DFT results

With rev-vdW-DF2, we obtain for hexagonal ordered Ge<sub>0.5</sub>Si<sub>0.5</sub>C (P-6m2) (ε_[1-100] = +0.5%, uniaxial) a lowest zone-center optical phonon frequency (negative if imaginary) of 45.13 cm^-1, an isotropic average of the lattice thermal conductivity tensor at 300 K of 50.59 W/mK, a 300 K lattice thermal conductivity (LTC) transverse to the c axis of 75.07 W/mK, a lattice thermal conductivity κ<sub>L</sub> along c at 300 K of 1.627 W/mK and an orientation-averaged phonon thermal conductivity at 300 K for isotopically pure material of 53.21 W/mK.
With Stillinger-Weber (force field), we obtain for monoclinic ordered Cd<sub>0.75</sub>Zn<sub>0.25</sub>S<sub>0.75</sub>Te<sub>0.25</sub> (Pm) a volume of 25.7 Å3/atom.
With HISS, we obtain for rhombohedral Ga<sub>5</sub>N<sub>3</sub>As<sub>2</sub> (R3m) (2.5 GPa) a volume of 14.8 Å3/atom.
With MACE-MPA-0 (machine-learned potential), we obtain for triclinic CuAgAl<sub>2</sub>S<sub>2</sub>Se<sub>2</sub> (P1) a lowest zone-center optical phonon frequency (negative if imaginary) of 43.58 cm^-1.
With HSE06, we obtain for rhombohedral NaH<sub>3</sub>N<sub>3</sub>C<sub>3</sub>O<sub>3</sub>Cl (R3m) (-1.5% biaxial strain parallel to (0001)) a calculated band gap of 6.53 eV.
Calculations on rhombohedral RuNi<sub>2</sub>Ge<sub>4</sub> (R-3m) with PBEsol yield an E<sub>form</sub> of -0.21 eV per atom.
Calculations on rhombohedral Li<sub>7</sub>TaO<sub>6</sub> (R3) (ε_[0001] = -2.4%, uniaxial) with GW (G0W0 from PBE) yield a calculated direct band gap of 6.962 eV.
Calculations on trigonal Ga<sub>2</sub>Al<sub>4</sub>P<sub>3</sub>As<sub>3</sub> (P3m1) with PBEsol yield a m<sub>e</sub>* of 0.29 mₑ.
Calculations on orthorhombic NbHfTaC<sub>3</sub> (Imm2) (fixed VHfTaC<sub>3</sub> cell) with r2SCAN yield an average nearest-neighbor distance of 2.203 Å and an average distance from the Nb site to its 6 nearest neighbors of 2.217 Å.
Calculations on orthorhombic Zr<sub>4</sub>RhCu (Cmmm) (fixed Ti<sub>4</sub>RhCu cell) with PBEsol yield a DOS near E<sub>F</sub> (about ±0.2 eV) of 0.441 states/eV per atom.
Calculations on orthorhombic manganese(IV) oxide (MnO<sub>2</sub>) (Pnnm) with LDA yield a net spin moment of 0.00 μB per atom.
With HSE06, we obtain for hexagonal Nb<sub>3</sub>CN<sub>2</sub> (P-62m) a DOS near E<sub>F</sub> (about ±0.2 eV) of 0.367 states/eV per atom.
With HSE06, we obtain for orthorhombic ordered Ta<sub>0.5</sub>Nb<sub>0.5</sub> (Cmme) an E<sub>form</sub> of 0.00 eV per atom.
With LDA, we obtain for orthorhombic Ag<sub>2</sub>AsS<sub>3</sub> (Imm2) (-3% biaxial strain parallel to (100)) a volume of 20.0 Å3/atom.
With OFR2, we obtain for TaNb2N3 (P-62c) an E<sub>form</sub> of -1.40 eV per atom.
Experiment gives LuPtBi (F-43m) a Debye temperature of 190 K (cubic half-Heusler, calorimetric, specific heat). Calculations on half-Heusler LuPtBi (F-43m) with PBEsol yield a Hill-averaged Poisson ratio of 0.311, a v<sub>L</sub> (polycrystal) of 3.489 km s⁻¹, a transverse elastic wave velocity in the polycrystal of 1.828 km s⁻¹ and an elastic Debye temperature θ<sub>D</sub> of 211.8 K.